Computed values

## monoclinic IrHgSe₄ (space group P2/m)
SevenNet-0 (machine-learned potential) results
volume: 24.3 Å³/atom

## rhombohedral WTa₂Co (space group R3̄m)
EAM (force field) results
volume: 15.7 Å³/atom

## NiGaSe2 (space group P-4m2), at 1.5 GPa
mBEEF results
volume: 20.6 Å³/atom

## hexagonal Mn₃IrCu₂Al₃ (space group P6̄2m), at 12 GPa
DFT (PBEsol) results
volume: 12.4 Å³/atom

## orthorhombic silver thioarsenate (Ag₃AsS₄) (space group Pmn2₁), at 1.5 GPa
DFT (PBEsol) results
volume: 20.8 Å³/atom
experiment: Ag3AsS4 (Pmn21) at ambient pressure: volume 22.33 Å³/atom (diffraction)

## CdHfSi2O7 (space group C2)
LAK results
volume: 12.3 Å³/atom

## TiNiSi2 (space group P4/mmm)
AM05 results
volume: 12.4 Å³/atom

## BaAu2Al2 (space group P4/nmm), at 0.5 GPa
DFT (PBEsol) results
volume: 22.1 Å³/atom

## cubic InNiF₃ (space group Pm3̄m)
r2SCAN meta-GGA results
volume: 13.5 Å³/atom

## Sn2Si4C3Ge3 (space group Pmm2), +2% biaxial strain in the (010) plane
r2SCAN meta-GGA results
volume: 17.8 Å³/atom

## trigonal In₆N₄PAs (space group P3m1), at 6 GPa
r2SCAN meta-GGA results
volume: 18.0 Å³/atom

## rutile molybdenum dioxide (space group P4₂/mnm)
SCAN results
volume: 11.4 Å³/atom
experiment: volume 11.02 Å³/atom (diffraction)

## tetragonal LaAg₂Ga₂ (space group I4/mmm)
PET-MAD-S 1.6 (machine-learned potential) results
volume: 20.7 Å³/atom

## orthorhombic CaV₂O₄ (space group Cmcm)
r2SCAN meta-GGA results
remark: not the ground state; doubtful
volume: 10.0 Å³/atom
experiment: CaV2O4 (Pnma): volume 10.54 Å³/atom (diffraction)

## tetragonal Nb₂Ni (space group P4/nmm)
r2SCAN+rVV10 results
volume: 15.4 Å³/atom

## triclinic C₈H₁₀ClN₃O (space group P1̄), at 1.5 GPa
BEEF-vdW results
volume: 10.0 Å³/atom
experiment: C8H10ClN3O (P-1) at ambient pressure: volume 10.06 Å³/atom (150 K, diffraction)

## CaAuP (space group P63/mmc)
r2SCAN meta-GGA results
volume: 20.8 Å³/atom
experiment: volume 20.47 Å³/atom (diffraction)

## tetragonal In₃Ga₂P₄As (space group I4̄m2)
HSE06 hybrid DFT results
volume: 24.0 Å³/atom

## monoclinic Ti₄Mo₃ (space group Cm), +1% biaxial strain in the (010) plane
r2SCAN meta-GGA results
volume: 16.4 Å³/atom

## orthorhombic ScCoZn (space group Imma)
SevenNet-0 (machine-learned potential) results
volume: 15.1 Å³/atom

## rhombohedral ordered Zr₀.₂₅Ti₀.₇₅Se₂ (space group R3̄m)
HSE06+D3(BJ) results
volume: 21.9 Å³/atom

## rhombohedral LuBiO₂ (space group R3̄m), -1.5% uniaxial strain along [0001]
SevenNet-l3i5 (machine-learned potential) results
volume: 17.3 Å³/atom

## trigonal PdAu₃Sb₆ (space group P3m1)
r2SCAN meta-GGA results
volume: 24.5 Å³/atom

## rock salt plutonium monoantimonide, +1.5% biaxial strain in the (001) plane
SevenNet-0 (machine-learned potential) results
volume: 31.5 Å³/atom
experiment: unstrained PuSb (Fm-3m): volume 30.39 Å³/atom (diffraction)